Simulation summary

HSEsol predicts that rock-salt NaF in Fm$\bar{3}$m (at 4 GPa) has a calculated band gap of 8.98 eV. In experiments on NaF (Fm-3m) at ambient pressure, the band gap is 11.5 eV.
GGA-PBEsol predicts that Al$_2$GaYN$_4$ in P$\bar{4}$2m (+5.4% shear strain between [110] and [001]) has a mean distance to the closest neighbouring atom of 1.960 Å, a minimum first-shell coordination distance d$_{min}$ of Al of 1.918 Å and a maximum first-shell bond length around aluminum of 1.943 Å.
MACE-MPA-0 (machine-learned potential) predicts that Al$_3$AuHf$_2$ in R$\bar{3}$m (+2.4% biaxial strain in the (11-20) plane) has an atomic volume of 18.0 Å^3/atom.
revPBE predicts that SiC in P3m1 has an atomic volume of 10.7 Å^3/atom. Measurements on SiC (R3m) find a volume of 10.33 Å³/atom (diffraction).
HSE06 hybrid DFT gives AlBN$_2$ in P3m1 (-3.6% biaxial strain in the (0001) plane, other dimensions held) (remark: doubtful: it includes the strain energy of another functional's geometry) a strain energy of 20.15 meV/atom.
GGA-PBE gives In4NAs3 in Cmmm a density ρ of 6.866 g/cc, a mean distance to the closest neighbouring atom of 2.660 Å, a length of lattice vector a of 8.079 Å, a unit-cell parameter b of 11.02 Å, a c lattice constant of 3.793 Å and a N-site bond length averaged over the 6 nearest neighbours of 2.556 Å.
HSE06@PBE gives γ-Si$_3$N$_4$ (+0.8% biaxial strain in the (110) plane) a calculated band gap of 4.57 eV. Experiment gives unstrained Si3N4 (c (cubic), Fd-3m) a band gap of 4.8 eV.
vdW-DF gives Ni$_2$SSe in R$\bar{3}$m a lowest q = 0 optical phonon frequency ν$_{opt}$ (minus sign if imaginary) of 50.75 cm-1.
GGA-PBE gives TiHfSi$_2$ in P2$_1$/m (+1% biaxial strain in the (100) plane) a maximum first-shell bond length around silicon of 2.854 Å and an out-of-plane strain normal to (100) of -0.522 %.
MACE-MPA-0 (machine-learned potential) predicts that Ba4HfZr3O12 in Im-3m has a ΔE$_f$ of -3.42 eV/atom.
r2SCAN meta-GGA gives ZnNiSi$_2$O$_6$ in C2/c a highest spin magnetic moment among all atomic sites of 1.720 μ_B.
PET-MAD-S 1.6 (machine-learned potential) predicts that InSb in P6$_3$/mmc has an atomic volume of 28.6 Å^3/atom. In the lab, InSb (F-43m) shows a volume of 33.98 Å³/atom (diffraction).